First-principles data

orthorhombic lanthanum scandate (Pnma, no. 62) / a learned potential, at 300 K with vibrations, on a structure that the potential relaxed and DFT didn't / vibrationally corrected equilibrium volume at 300 K (machine learning interatomic potential): 13.31 Å^3/atom; vs observed: volume 13.31 Å³/atom (diffraction)